1. Zn2SiTe4 (#111): r²SCAN+rVV10 mean Bader charge on zinc atoms 0.60 e, mean Bader charge on silicon atoms 0.89 e, mean Bader charge on tellurium atoms -0.52 e
2. vacancy-ordered double perovskite rubidium hexachlorotitanate: r²SCAN+rVV10 bulk-to-shear modulus ratio 1.87, longitudinal wave speed c_L 3.28 km s⁻¹, transverse sound velocity 1.84 km s⁻¹, average speed of sound 2.04 km s⁻¹, Debye temp. 204 K, minimum lattice thermal conductivity 0.44 W/mK
3. BiY4SeS2 (#10): r2SCAN meta-GGA mean Bader charge on yttrium atoms 1.71 e, mean Bader charge on bismuth atoms -1.71 e, mean Bader charge on selenium atoms -1.55 e, mean Bader charge on sulfur atoms -1.79 e
4. NiLi6H8 (#225): HSE06 hybrid DFT calculated minimum direct energy gap 1.87 eV
5. BiAsTeSe2 (#160): r²SCAN+rVV10 elastic constant C11 94.4 GPa, elastic constant C12 23.5 GPa, elastic constant C13 19.9 GPa, elastic constant C33 35.6 GPa, elastic constant C44 18.9 GPa, elastic constant C14 -10.0 GPa
6. PdTe2 (palladium ditelluride) (#12): r²SCAN+rVV10 bulk modulus K 72 GPa [measured: PdTe2 (trigonal layered CdI2-type, P-3m1): bulk modulus 59 GPa (powder, 300 K, high-pressure XRD)]
7. ZnCa2Sb (#38): r²SCAN+rVV10 ratio of absorption cross-section to particle volume for a small sphere suspended in water at wavelengths of 400 to 700 nm 15 μm²/μm³, ratio of absorption cross-section to particle volume for a small sphere suspended in water at wavelengths of 700 to 1350 nm 7.2 μm²/μm³
8. InPt4Eu (#216): r2SCAN meta-GGA elastic constant C11 217 GPa, elastic constant C12 131 GPa, elastic constant C44 66.6 GPa